{"compound": "ZnSe2O5", "space_group": "Pbcn, orthorhombic", "method": "r²SCAN", "electronic permittivity": 3.88, "ionic permittivity": 7.44, "refractive index": 1.97, "birefringence": 0.038, "reflectance below the gap": 0.107, "electronic polarisability [Å³ per formula unit]": 12.6}
{"compound": "theta-CuAl2", "system": "inner-shell 2p electrons of Al atoms, reference: aluminium, in space group 225", "method": "r²SCAN", "binding energy from the Fermi level [eV]": 72.61, "binding energy shift [eV]": -0.09, "initial state part of the shift [eV]": -0.13, "screening part of the shift [eV]": 0.04}
{"compound": "B20 PtAl", "system": "mobile holes (h⁺)", "method": "HSE06 + SOC", "Seebeck coefficient at 900 K (doping 1e+18 per cm³) [μV/K]": 38, "Seebeck coefficient at 900 K (doping 1e+19 per cm³) [μV/K]": 38, "Seebeck coefficient at 900 K (doping 1e+20 per cm³) [μV/K]": 40, "Seebeck coefficient at 900 K (doping 1e+21 per cm³) [μV/K]": 51}
{"compound": "Mg3MnO4", "space_group": "Pmmm", "method": "r2SCAN+U", "rms displacement along one axis at 298 K (Mg) [Å]": 0.066, "rms displacement along one axis at 298 K (Mn) [Å]": 0.066, "rms displacement along one axis at 298 K (O) [Å]": 0.067}
{"compound": "rocksaline MgMoN2", "system": "600 K", "method": "r²SCAN", "median speed (heat carriers along the best direction) [km/s]": 3.7, "median lifetime (heat carriers along the best direction) [ps]": 6.0}
{"compound": "BaSi2P2", "space_group": "P42mc, tetragonal", "method": "r²SCAN", "nearest neighbours (Si–P) [Å]": 2.25, "nearest neighbours (Ba–P) [Å]": 3.32}
{"compound": "CsCr5S8", "space_group": "C2/m, monoclinic", "system": "600 K", "method": "r²SCAN", "lattice thermal conductivity [W/(m K)]": 3.4, "isotopically pure lattice thermal conductivity [W/(m K)]": 3.4, "lattice thermal conductivity in 100 nm grains [W/(m K)]": 2.8, "lattice thermal diffusivity [mm²/s]": 1.6, "isochoric heat capacity [MJ/(m³ K)]": 2.08, "heat capacity weighted anharmonic linewidth percent of frequency": 1.8}
{"compound": "CsSeCN", "space_group": "Pnma, orthorhombic", "method": "r2SCAN+rVV10", "remark": "without LO-TO splitting", "highest zone-center phonon frequency [cm-1]": 2092, "experiment": "highest zone-centre phonon 2057 cm⁻¹ (powder, Raman)"}